DFT results

HSE06 gives Ba4N2HCl [R-3m] (on the lattice of Sr4N2HCl) a computed band-gap energy of 1.4 eV. HSE06 predicts that layered perovskite Sr<sub>2</sub>TiO<sub>4</sub> (strained +1.5% in shear between [100] and [001]) has a computed band-gap energy of 3.5 eV. In the lab, unstrained Sr2TiO4 (I4/mmm) shows a band gap of 3.52 eV (powder, 295 K, diffuse reflectance). LDA predicts that Rb2AuAs [Cmcm] has an atomic volume of 30 Å³ per atom. PBEsol gives ScNi<sub>2</sub>P<sub>2</sub> [I4/mmm] a lowest ω<sub>opt</sub>(Γ) (< 0 if imaginary) of 151.4 cm⁻¹, a basal-plane ρ<sub>e</sub>-ph at 300 K of 18.56 μΩ cm, a 300 K lattice-scattering resistivity along c of 12.94 μΩ cm, a total EPC strength λ of 0.230 and an electron mean free path (EMFP) at 300 K of 10.69 nm. PBEsol gives Ag3CuAu2Sn2 [Amm2] (on the lattice of Ag3CuNi2Sn2) a total EPC strength λ of 0.271 and an electron mean free path (EMFP) at 300 K of 15.75 nm. PET-OMat-S (machine-learned potential) gives PbO<sub>2</sub> [C2/m] (+1% uniaxial strain parallel to [010]) (remark: without LO-TO splitting) a highest optical phonon frequency at Γ of 575 cm⁻¹. As measured, unstrained PbO2 (P42/mnm) has a highest zone-centre phonon of 653 cm⁻¹ (Raman). PBEsol predicts that Cu<sub>2</sub>GaAlTe<sub>2</sub>Se<sub>2</sub> [C2] has a conduction-band effective mass of 0.06 m_e. AM05 predicts that Nb<sub>4</sub>CN [P-3m1] has an atomic volume of 14 Å³ per atom. optB88-vdW predicts that MoSi2C3 [P63mc] has a heat of formation of 0.1 eV per atom. HSE06 predicts that Mg<sub>2</sub>Sc<sub>2</sub>MoWO<sub>8</sub> [C2/m] (remark: not the ground state; without LO-TO splitting) has a highest optical phonon frequency at Γ of 659 cm⁻¹. PBEsol predicts that Pb<sub>2</sub>MgS<sub>2</sub>Se [I4/mmm] has a C<sub>13</sub> of 21.61 GPa, a C<sub>33</sub> of 121.5 GPa, a C<sub>44</sub> of 7.00 GPa and a Poisson's ratio (Hill) of 0.330. PET-OMAD-S (machine-learned potential) gives Mg<sub>2</sub>SnSiP<sub>4</sub> [I-4] a polycrystalline transverse sound velocity of 3.157 km s⁻¹ and a θ<sub>D</sub> from elastic constants of 371.1 K.